Calculated properties

DFT (r2SCAN) gives tetragonal TiVN2 (space group I41/amd) an incompressibility of 278 GPa. DFT-PBE gives NaCl-type sodium hydride an incompressibility of 23 GPa. When it is measured, the bulk modulus is 19.4 GPa (powder, high-pressure X-ray diffraction). DFT-PBE gives rhombohedral LiNdS2 (space group R-3m) an incompressibility of 44 GPa. DFT (r2SCAN) predicts that monoclinic FeAsTe (space group P21/c) (spin-unpolarized) has an incompressibility of 118 GPa. DFT (r2SCAN) predicts that orthorhombic YbMnB4 (space group Cmmm) has an incompressibility of 186 GPa. DFT (r2SCAN) predicts that rhombohedral Th3Be2Si2C (space group R-3m) has an incompressibility of 123 GPa. DFT (r2SCAN) gives Os2NbIn (space group Fm-3m) an incompressibility of 258 GPa. DFT-PBE gives wolframite-type GaTaO4 (space group P2/c) an incompressibility of 196 GPa. DFT-PBE predicts that SmZn3 (space group R-3m) has an incompressibility of 68 GPa. DFT (r2SCAN) gives tetragonal vanadium nitride (space group I41md) an incompressibility of 357 GPa. Experiment gives VN (Fm-3m) a bulk modulus of 267.7 GPa (film, from elastic constants measured by line-focus acoustic microscopy). DFT (r2SCAN) predicts that trigonal LiLuMgAs2 (space group P3m1) has an incompressibility of 66 GPa. DFT (r2SCAN) gives TiRh (space group P4/mmm) an incompressibility of 206 GPa. DFT (r2SCAN) predicts that orthorhombic TaNiB (space group Pnma) has an incompressibility of 291 GPa. DFT-PBE gives orthorhombic PtSn4 (space group Ccce) an incompressibility of 60 GPa. DFT (r2SCAN) gives EuBeSi (space group P63/mmc) an incompressibility of 66 GPa. DFT (r2SCAN) gives hexagonal EuGaAl (space group P63/mmc) an incompressibility of 39 GPa. DFT (r2SCAN) predicts that LiNiZnSi (space group F-43m) has an incompressibility of 123 GPa. DFT (r2SCAN) predicts that tetragonal GdPt2Si2 (space group P4/nmm) has an incompressibility of 164 GPa. DFT-PBE gives HoS (space group Fm-3m) an incompressibility of 100 GPa. r2SCAN+rVV10 predicts that Hg3IBr5 (space group Cc) has an incompressibility of 12 GPa. r2SCAN+rVV10 predicts that tetragonal gadolinium oxytelluride (space group I4/mmm) has an incompressibility of 86 GPa. DFT (r2SCAN) gives rhombohedral Sc2OsPt3Zn2 (space group R3m) an incompressibility of 175 GPa. DFT-PBE gives TiNbOs2 (space group Fm-3m) an incompressibility of 258 GPa. DFT (r2SCAN) gives hP12-tungsten diboride (space group P63/mmc) an incompressibility of 337 GPa. As measured, it has a bulk modulus of 349 GPa (powder, ultrasonic). DFT-PBE predicts that rock-salt ScP (space group Fm-3m) has an incompressibility of 98 GPa. r2SCAN+rVV10 predicts that zircon-type gadolinium vanadate has an incompressibility of 139 GPa. Experiment gives it a bulk modulus of 114.6 GPa (powder, ultrasonic measurements). r2SCAN+rVV10 predicts that SO3 (space group Cc) has an incompressibility of 21 GPa. DFT-PBE predicts that tetragonal Na3SbS4 (space group P-421c) has an incompressibility of 19 GPa. DFT (r2SCAN) predicts that cubic Lu3GaC (space group Pm-3m) has an incompressibility of 95 GPa. DFT-PBE predicts that hexagonal Hf6CoGa2 (space group P-62m) has an incompressibility of 120 GPa. DFT (r2SCAN) predicts that EuPt4In (space group F-43m) has an incompressibility of 160 GPa. DFT (r2SCAN) predicts that tetragonal Pt5ZnP (space group P4/mmm) has an incompressibility of 234 GPa.